1. Ge2BiSbSe5 in R3m: r2SCAN+rVV10 (remark: doubtful: the gap is so narrow that the bands may be crossed or inverted) calculated minimum direct band gap 0.311 eV
2. GeSi3 in R3m, -2% biaxial strain in the (0001) plane: GFN1-xTB (tight binding) calculated minimum direct band gap 0.880 eV
3. rhombohedral Sc2InGaO6 in R3, no. 146, (0001) biaxial strain, ε = -2.25%: GGA-PBEsol calculated minimum direct band gap 4.001 eV
4. trigonal Zn3S2Se in P3m1, no. 156, (0001) in-plane biaxial strain of +3.6%, no out-of-plane cell relaxation: GLLB-SC calculated minimum direct band gap 2.421 eV
5. orthorhombic H2HgSnO4 in Pmc21, no. 26, (001) in-plane biaxial strain of +2%, no out-of-plane cell relaxation: PBE+D3(BJ) calculated minimum direct band gap 0.298 eV
6. monoclinic YScInN3 in Cm, no. 8, applied [001]–[010] shear of +4.5%: PBEsol0 calculated minimum direct band gap 2.925 eV
7. rutile TiO2, (001) biaxial strain, ε = -2%: GW (G₀W₀@PBE) calculated minimum direct band gap 3.224 eV; vs experiment: unstrained TiO2 (rutile, P42/mnm): smallest direct gap = 3.2 eV
8. orthorhombic NaTaO3 in Pnma, no. 62: GLLB-SC calculated minimum direct band gap 5.099 eV; vs experiment: band gap = 4.0 eV (orthorhombic perovskite)
9. trigonal GaAl2Sb3 in P3m1, no. 156: LDA+SOC calculated minimum direct band gap 0.164 eV
10. tetragonal CdZnTe2 in P-4m2, no. 115, (110) biaxial strain, ε = +2.4%: GW (G₀W₀@PBE) calculated minimum direct band gap 1.450 eV
11. monoclinic Ga3AlO6 in Cm, no. 8, (010) in-plane biaxial strain of -2.25%, no out-of-plane cell relaxation: GLLB-SC calculated minimum direct band gap 5.706 eV; vs experiment: Al0.5Ga1.5O3 (alloy, monoclinic beta, C2/m): band gap = 5.15 eV (film, XPS energy loss onset)
12. cubic Al3GaN4 in Pm-3m, no. 221, (001) biaxial strain, ε = +1.5%: GW (G₀W₀@PBEsol) calculated minimum direct band gap 3.290 eV; vs experiment: Al0.75Ga0.25N (alloy, wurtzite, P63mc): band gap = 5.25 eV (film, 300 K, deep-UV photoluminescence)